Compound, Space group, System, Functional, Volume [Å^3/atom], expt.
LiLaTi2O6, "I-42m, tetragonal", at 6 gigapascals, PET-OMAD-S (machine-learned potential), 10.8, -
TaSi3C2Ge2, P3m1, -, GFN1-xTB (tight binding), 15.3, -
O3-NaRhO2, R-3m, +3% biaxial strain in the (0001) plane, MACE-MPA-0+D3(BJ) (machine-learned potential), 11.3, unstrained NaRhO2 (R-3m): volume = 10.75 Å³/atom (diffraction)
Pt3PdGeSi3, "Pm, monoclinic", uniaxially strained by -1.2% along [010], DFT-PBEsol, 15.1, -
Ni2Al, P-3m1, +1.5% uniaxial strain along [11-20], DFT-PBEsol, 11.2, -
ZrIrSi2, "Pmn2_1, orthorhombic", -, DFT-PBE, 15.7, -
cubic BaTiO3, Pm-3m, -0.8% biaxial strain in the (001) plane, DFT (LDA), 12.2, unstrained BaTiO3 (Pm-3m): volume = 12.86 Å³/atom (diffraction)
InGaN2, P3m1, -, PET-OMAD-S (machine-learned potential), 13.4, -
HfTiSi2C4, P3m1, -3% biaxial strain in the (0001) plane, PET-OMAD-S (machine-learned potential), 11.8, -
BaSr2MgSn2O8, "P-3m1, trigonal", -, DFT-PBE, 15.9, -
ordered Sc1.5Al1.5YN4, "Cm, monoclinic", -, PET-OMat-S+D3(BJ) (machine-learned potential), 11.2, -
Sn5O6, "P2_1/c, monoclinic", -, PBE+D3(BJ), 17.5, -
Ag3SI, "Pm-3m, cubic", -, vdW-DF2, 27.3, volume = 23.39 Å³/atom (diffraction)
K2SnCl6, "Fm-3m, cubic", at 1 gigapascals, DFT-r2SCAN, 26.5, K2SnCl6 (Fm-3m) at ambient pressure: volume = 27.45 Å³/atom (diffraction)
orthorhombic Ni2Ge, -, -0.75% (001) biaxial strain, PET-MAD-S 1.6 (machine-learned potential), 11.5, -
ordered Mg0.25Hg0.5Zn0.25Se, "C2, monoclinic", -, DFT-PBEsol, 26.5, -
Ti4CN3, Pm-3m, at 5 GPa, BLYP, 9.9, -
Sn2GeSe3, "P-3m1, trigonal", -0.75% (0001) biaxial strain, DFT-PBE, 25.9, -
AgInW2O8, "P2/c, monoclinic", -1.6% (001) biaxial strain, MACE-MPA-0 (machine-learned potential), 13.1, unstrained AgInW2O8 (P2/c): volume = 12.95 Å³/atom (diffraction)
ordered Mg0.375Zn0.625O, "Pm, monoclinic", +2% (001) biaxial strain, DFT-PBE, 13.0, -
half-Heusler MgCuSn, -, -, SCAN, 19.3, volume = 20.09 Å³/atom (diffraction)
CsTiF3, "Pm-3m, cubic", -, DFT-r2SCAN, 16.1, -
ordered Ge0.625Si0.375, "P3m1, trigonal", +2% (0001) biaxial strain, DFT-PBE, 23.3, -
berthierite (FeSb2S4), "Pnma, orthorhombic", -, DFT-PBEsol, 18.9, volume = 21.65 Å³/atom (diffraction)